orthorhombic AuCuSn2 (space group Pnnm) by DFT (PBE) -> lattice constant a 5.344 Å, lattice constant b 7.390 Å, lattice constant c 4.385 Å, density 9.549 g/cm³, mean distance to the nearest neighbour 2.723 Å, shortest distance between two atoms 2.672 Å
tetragonal ordered Hf0.25Zr0.25Ti0.5N (space group I-4m2), vanadium-for-Ti substitution (site 1 of 2), 1 of 8 replaced by DFT (PBEsol) -> lattice constant a 4.389 Å, lattice constant c 8.729 Å, mean distance from the doped site to its 6 nearest neighbours 2.175 Å, change in volume per atom -0.377 %
cubic CoFeNbSi (space group F-43m) by DFT (PBEsol) -> lattice constant a 5.811 Å, density 7.981 g/cm³, mean distance to the nearest neighbour 2.516 Å, shortest distance between two atoms 2.516 Å
Zr2GeSiO8 (space group P-4m2) by DFT (PBEsol) -> lattice constant a 5.920 Å, lattice constant c 8.397 Å
Cd3ZnTe4 (space group Amm2) by r2SCAN meta-GGA -> lattice constant a 4.550 Å, lattice constant b 9.123 Å, lattice constant c 12.92 Å
orthorhombic Mo2Si8TaTi (space group C222) by r2SCAN meta-GGA -> lattice constant a 8.351 Å, lattice constant b 8.539 Å, lattice constant c 4.668 Å
Cd4S3Se (space group P-43m), P substituting for S, 1 in 12 by DFT (PBE) -> lattice constant a 6.002 Å, mean distance from the doped site to its 4 nearest neighbours 2.525 Å, change in volume per atom -0.019 %
monoclinic Ge11Si3 (space group Cm) by DFT (PBE) -> lattice constant a 6.974 Å, lattice constant b 4.025 Å, lattice constant c 23.13 Å
tetragonal ordered Hf0.75Zr0.25O2 (space group I-42m) by DFT (PBE) -> lattice constant a 5.087 Å, lattice constant c 10.48 Å, density 9.238 g/cm³, mean distance to the nearest neighbour 2.064 Å
CNb2, (10-10) thin film, ~8 Å thick by DFT (PBE) -> lattice constant a 3.132 Å, lattice constant b 4.980 Å, mean distance to the nearest neighbour 2.150 Å, height between the outermost atoms 6.739 Å
Sn2GeSi5 (space group R3m), P substituting for Si (site 5 of 5), 1 in 20 by DFT (PBE) -> lattice constant a 4.105 Å, lattice constant c 40.16 Å, mean distance from the doped site to its 4 nearest neighbours 2.521 Å, change in volume per atom 0.074 %
Cr2AlB2 (space group Cmmm), under +1% of biaxial strain in the (100) plane (on the ordered crystal's own axes) by DFT (PBEsol) -> lattice constant a 2.891 Å, lattice constant b 11.09 Å, lattice constant c 2.930 Å [experiment: Cr2AlB2 (Cmmm): a = 2.939, b = 11.06, c = 2.971 Å (powder X-ray diffraction, on the paper's own axes)]
tetragonal Ga2InN4Y (space group I-4), Ca-for-Y substitution (CaY), 1 of 4 replaced by r2SCAN meta-GGA -> lattice constant a 4.891 Å, lattice constant c 9.323 Å, mean distance from the doped site to its 4 nearest neighbours 2.325 Å, change in volume per atom 0.213 %
tetragonal ordered Hf0.5Zr0.5SiO4 (space group I-4m2), Al-for-Si substitution (AlSi) (site 2 of 2), 1 of 6 replaced by DFT (PBEsol) -> lattice constant a 6.597 Å, lattice constant c 6.028 Å, mean distance from the doped site to its 4 nearest neighbours 1.732 Å, change in volume per atom 1.149 %
tetragonal O6Sr2TaV (space group P4/mmm) by DFT (PBE) -> lattice constant a 5.665 Å, lattice constant c 3.985 Å, density 6.533 g/cm³, mean distance to the nearest neighbour 2.154 Å, mean distance from Sr to its 12 nearest neighbours 2.828 Å
trigonal Al2GaIn3P6 (space group P3m1) by DFT (PBEsol) -> lattice constant a 4.005 Å, lattice constant c 19.70 Å
monoclinic ordered In0.25Ga0.25Al0.5Sb (space group Cm) by DFT (PBE) -> lattice constant a 16.60 Å, lattice constant b 4.455 Å, lattice constant c 7.720 Å, density 4.767 g/cm³, mean distance to the nearest neighbour 2.712 Å, β of the conventional cell 117.7 °
HfZrSe2Te2 (space group P2/m) by PBE+D3(BJ) -> lattice constant a 6.421 Å, lattice constant b 3.755 Å, lattice constant c 6.592 Å, density 7.138 g/cm³, mean distance to the nearest neighbour 2.741 Å, β of the conventional cell 91.72 °
Pt3Au2Cu, (100) film, about 9 Å thick (on the ordered crystal's own axes) by DFT (PBE) -> lattice constant a 2.816 Å, lattice constant b 7.788 Å, mean distance to the nearest neighbour 2.699 Å, height between the outermost atoms 7.274 Å
hexagonal N3Ta2V (space group P-6), Hf-for-Ta substitution (Hf_Ta) (6-fold site), 25% Hf doping by r2SCAN meta-GGA -> lattice constant a 5.135 Å, lattice constant c 2.860 Å, mean distance from the doped site to its 6 nearest neighbours 2.183 Å
orthorhombic ordered K0.75Li0.25Ge (space group Pnma), Sr-for-K substitution (SrK) (16-fold site), 1 of 12 replaced by DFT (PBEsol) -> lattice constant a 7.554 Å, lattice constant b 9.756 Å, lattice constant c 12.31 Å, mean distance from the doped site to its 16 nearest neighbours 3.807 Å, change in volume per atom -1.116 %
TaNbC2 (space group C2/m), Mo substituting for Nb, 12.5% Mo by r2SCAN meta-GGA -> lattice constant a 10.46 Å, lattice constant b 3.155 Å, lattice constant c 5.486 Å, mean distance from the doped site to its 6 nearest neighbours 2.249 Å, change in volume per atom -0.394 %
SnGe4C (space group P3m1), Ga substituting for Sn, 1 in 4 by r2SCAN meta-GGA -> lattice constant a 3.833 Å, lattice constant c 9.675 Å, mean distance from the doped site to its 4 nearest neighbours 2.404 Å, change in volume per atom -2.812 %
tetragonal Br4F2Mg3 (space group I4/mmm) by DFT (PBEsol) -> lattice constant a 7.715 Å, lattice constant c 7.560 Å